Cd₃SSeTe in Cm, no. 8 / PET-OMAD-S (machine-learned potential) / shear modulus (VRH average): 14.71 GPa / isotropic Young's modulus in the Voigt–Reuss–Hill (VRH) scheme: 40.15 GPa / ν (Hill average): 0.365 / longitudinal sound velocity v<sub>l</sub> (polycrystalline): 3.530 km/s / polycrystalline transverse sound velocity: 1.630 km/s / Debye temperature Θ<sub>D</sub> from the average sound velocity: 178.4 K
Fe<sub>3</sub>PtPd<sub>4</sub>Ni<sub>4</sub> in Pmm2 / MACE-MPA-0 (machine-learned potential) / mean atomic volume: 13.3 Å^3/atom
Ga<sub>5</sub>AlN<sub>6</sub> in R3, (0001) in-plane biaxial strain of -2.4% / HSE06@PBE / computed E<sub>g</sub> (direct): 3.694 eV
Cu2O in Pn-3m / DFT (PBEsol) / ν (Hill average): 0.480 / longitudinal sound velocity v<sub>l</sub> (polycrystalline): 4.681 km/s [lab value: Poisson's ratio = 0.453 (Cu2O type, 293 K, Hill average from single-crystal elastic constants, ultrasonic pulse), longitudinal speed of sound = 4.5 km/s (single crystal)]
Zn<sub>3</sub>In<sub>2</sub>S<sub>6</sub> in P3m1, +0.75% strain applied along the [1-100] axis / r2SCAN+D3(BJ) / unit-cell edge length a: 3.875 Å / c-axis lattice parameter: 18.09 Å / mass density: 4.386 g/cm^3 / mean nearest-neighbour distance: 2.367 Å / smallest first-neighbour distance of indium: 2.441 Å / longest In bond length in the first coordination shell: 2.677 Å [lab value: unstrained Zn3In2S6 (P3m1): a = 3.87, c = 18.9 Å (diffraction); unstrained Zn3In2S6 (hexagonal): density = 4.31 g/cm³ (calculated from lattice parameters)]
tetragonal Ba<sub>2</sub>CoSi<sub>2</sub>O<sub>7</sub>, antiferromagnetic order between adjacent (100) planes / r2SCAN0 / computed E<sub>g</sub> (direct): 5.708 eV / largest atomic spin magnetic moment: 2.741 Bohr magnetons
SiO<sub>2</sub> (silica) in I4<sub>1</sub>/amd / r2SCAN meta-GGA (remark: doubtful: it includes the strain energy of another functional's geometry) / relative energy E<sub>rel</sub> (reference: P3221 structure): 208.3 meV/atom
simple cubic silicon, external pressure of 10 GPa / GFN1-xTB (tight binding) / density of states N(E) averaged over approximately E<sub>F</sub> ± 0.2 eV: 0.585 states/eV per atom / mean magnitude of the group velocity on the Fermi surface: 8.379 10⁵ m/s